DFT results

formula  space group  system  functional  remark  result  experiment
NbLiSO  #25  neutral missing lithium atom (V_Li), simulation box of 32 atoms  GGA-PBE  -  maximum host-atom displacement Δr_max 0.094 Å  -
Hg4SeS3  #25  -  PET-OMat-S (machine-learned potential)  -  shear modulus (VRH average) 16.61 GPa; isotropic Young's modulus in the Voigt–Reuss–Hill (VRH) scheme 44.61 GPa; highest Γ-point phonon frequency of the simulation cell 250.1 cm^-1; VRH Poisson's ratio 0.343; isotropic aggregate VP 3.091 km/s; polycrystalline transverse sound velocity 1.511 km/s  -
(11-20) α-titanium surface  -  d_slab = 4.3 Å  GGA-PBEsol  -  mean nearest-neighbour (NN) spacing 2.705 Å; slab thickness between the outermost nuclei 2.721 Å; smallest interatomic separation 2.705 Å  -
Sn3Si3Ge2  #1  -  optB86b-vdW  doubtful: it includes the strain energy of another functional's geometry  formation enthalpy 0.2 eV per atom  -
ZrGeTe4  Cmc21  (110) surface, 3.8 Å film  HSE06@PBE  -  computed bandgap energy 2.0 eV  ZrGeTe4 (Cmc21): optical gap = 0.5 eV (roughly, an indirect gap, at room temperature, from a Tauc plot, on bulk flakes)
SbNbN2Cl2  #160  -  SevenNet-0+D3(BJ) (machine-learned potential)  without LO-TO splitting  maximum zone-center phonon frequency (no LO-TO splitting) 542 cm^-1  -
Ta2LiNaO6  #146  -  DFT-LDA  doubtful: it includes the strain energy of another functional's geometry  formation enthalpy -2.9 eV per atom  -
GaScYN3  #156  neutral yttrium-on-gallium antisite (Y_Ga), vs. pure elements, 24 atoms/cell  WC  doubtful: it includes the strain energy of another functional's geometry  ΔEf -2.8 eV  -
ReMoS4  -  bismuth-for-rhenium substitution (Bi_Re) in a sheet, with 25% bismuth and +1.6% equibiaxial strain in the sheet plane  WC  -  DOS within ~0.4 eV of EF 0.175 states/eV per atom  -
NiAu  C2/m  (001) surface, 12.9 Å film  vdW-DF-C09  -  DOS within ~0.2 eV of EF 1.279 states/eV per atom; spin polarisation near the Fermi level -63.00 %; largest local spin magnetic moment μ_spin 0.518 μB  -
Au2CuSc3Si3  #38  -  vdW-DF2  -  formation enthalpy -0.5 eV per atom  -
HCrO2  #6  neutral missing chromium atom (V_Cr), simulation box of 32 atoms  GGA-PBEsol  -  average outward relaxation of the first-neighbor shell around the defect 0.157 Å; maximum host-atom displacement Δr_max 0.229 Å  -
MoSiC2  #186  gallium-for-silicon substitution (Ga_Si), 1/8 substitution  GGA-PBE  -  DOS within ~0.4 eV of EF 0.436 states/eV per atom  -
polar orthorhombic hafnium(IV) oxide  #29  -  HSE06@PBE  -  computed widest gap in the density of states around EF 6.288 eV; computed HOMO-LUMO energy gap ΔEHL 6.288 eV  HfO2 (phase not stated): band gap = 6.0 eV
monoclinic NaOH  P21/m  neutral F interstitial, 24-atom cell  PBE+D3(BJ)  doubtful  total spin magnetic moment of the cell 0.500 μB; largest local spin magnetic moment μ_spin 0.189 μB  -
(11-20) Al2CS surface  #160  d_slab = 13.8 Å  r2SCAN+D3(BJ)  doubtful: it includes the strain energy of another functional's geometry  γ_surf 1.4 J m⁻²  -
GaAlPSb  R3m  neutral Ga-on-P antisite, 28-atom cell, from the pure elements  RPBE  doubtful: it includes the strain energy of another functional's geometry  ΔEf 1.8 eV  -
epsilon-Ti2N  P42/mnm  neutral Ti vacancy, 24-atom cell, N-rich  GGA-PBE  -  ΔEf 1.7 eV  -
CuCaP  #194  silicon-for-phosphorus substitution (Si_P), 1/8 substitution  GGA-PBEsol  -  DOS within ~0.4 eV of EF 0.156 states/eV per atom  -
ZnMg5O6  #65  neutral missing magnesium atom (V_Mg) (site 3 of 3), vs. pure elements, 24 atoms/cell  PBE+D3  doubtful: it includes the strain energy of another functional's geometry  ΔEf 8.0 eV  -
vanadium aluminium carbide MAX phase  -  molybdenum-for-vanadium substitution (Mo_V), 1/16 substitution  r²SCAN  -  ΔE_sub 0.7 eV  -
(001) WGeSi surface  #12  d_slab = 18.3 Å  PET-OMAD-S (machine-learned potential)  -  γ_surf 1.5 J m⁻²  -
(11-20) rhombohedral cesium tribromogermanate surface  -  d_slab = 8.0 Å  PBE+D3  -  conduction band minimum below the vacuum level 3.2 eV  -
beta-gallium monosulfide  -  two-dimensional (2D) nanosheet, 2-layer  r2SCAN+D3(BJ)-ATM  doubtful  mh* (harmonic average over directions) 4.491 m0  -
Zr7HfSi8  #5  -  PET-OMat-S (machine-learned potential)  -  shear modulus (VRH average) 85.97 GPa; isotropic Young's modulus in the Voigt–Reuss–Hill (VRH) scheme 213.9 GPa; highest Γ-point phonon frequency of the simulation cell 393.7 cm^-1; alloy formation enthalpy from the Cmcm parent compounds ZrSi and HfSi -0.824 meV atom⁻¹  -
ScAlO3  R-3  -  rigid-ion Morse (force field)  -  elastic stiffness constant C44 102.4 GPa; VRH Poisson's ratio 0.309; isotropic aggregate VP 9.736 km/s; polycrystalline transverse sound velocity 5.118 km/s; Debye characteristic temperature from elastic data 789.9 K  ScAlO3 (Pnma): longitudinal speed of sound = 9.25 km/s (polycrystal, bulk density 4.15 g/cm3); ScAlO3 (perovskite, Pnma): transverse speed of sound = 5.72 km/s (isotropic aggregate value)
(11-20) RbCsH2 surface  #166  d_slab = 6.4 Å  GGA-PBEsol  -  VBM depth below vacuum 2.9 eV  -
Pt3Ni2Y  #65  -  PET-OMat-S (machine-learned potential)  -  compression modulus 166 GPa  -
(100) Al3Ga2PAs4 surface  #119  d_slab = 8.0 Å  GGA-PBE  -  conduction band minimum below the vacuum level 4.0 eV  -
YScGa2O6  R3  -  r²SCAN  -  polycrystalline transverse sound velocity 3.777 km/s; Debye characteristic temperature from elastic data 561.9 K  -
NiCo4Fe  #156  gallium-for-cobalt substitution (Ga_Co) (site 4 of 4), biaxial ε∥ = +1% on (0001), 25% Ga  PW91  -  DOS within ~0.4 eV of EF 0.928 states/eV per atom; spin polarisation near the Fermi level -42.65 %; total spin magnetic moment of the cell 7.286 μB; largest local spin magnetic moment μ_spin 2.449 μB  -
Bi5SbSeTe8  #8  two-dimensional (2D) nanosheet, 1 layer thick  rev-vdW-DF2  doubtful: it includes the strain energy of another functional's geometry  formation enthalpy -0.2 eV per atom  -